Computed values

compound & space group & case & method & E$_{vac}$ − E$_{VBM}$ [eV] & experiment \\
\hline
akimotoite (magnesium metasilicate) & R$\bar{3}$ & (0001) facet, 13.7 Å thick & TPSS & 5.10 & - \\
ZnCl$_{2}$ (zinc(II) chloride) & R$\bar{3}$m & two-dimensional crystal, 4 ML & PBE+D3(BJ) & 7.79 & - \\
rhombohedral moly disulfide & - & two-dimensional crystal, 1-layer & PBE+D3(BJ) & 5.92 & MoS2 (2H monolayer, P63/mmc): ionisation energy = 6.02 eV (monolayer, UPS) \\
In3Al2As5 & R3m & (11-20) surface, 4.2 Å film & DFT-PBEsol & 5.33 & - \\
stishovite (silicon(IV) oxide) & P4$_{2}$/mnm & (100) facet, 8.5 Å thick & HSE06@PBE & 10.03 & SiO2 (amorphous): ionisation energy = 9.4 eV \\
(110)-oriented CSi$_{2}$ surface & Imma & 6.4 Å thick & DFT-PBEsol & 4.99 & - \\
Ga3Al2As5 & Imm2 & (100) surface, 8.1 Å film & HSE06@PBE & 5.51 & - \\
BiSbSeTe$_{2}$ & C2/m & two-dimensional crystal, 1-layer & PBE+D3(BJ) & 5.09 & - \\
K2Au2GeSe4 & Fddd & (010) surface, 14.0 Å film & HSE06@PBE & 5.78 & - \\
(010)-oriented Ga$_{3}$AlN$_{2}$P$_{2}$ surface & Cm & 8.8 Å thick & DFT-PBEsol & 5.38 & - \\
(11$\bar{2}$0)-oriented InGaSbAs surface & R3m & 8.8 Å thick & DFT-PBE & 4.73 & - \\
cotunnite-type ZrO2 & Pnma & (001) surface, 12.9 Å film & DFT-PBEsol & 7.62 & - \\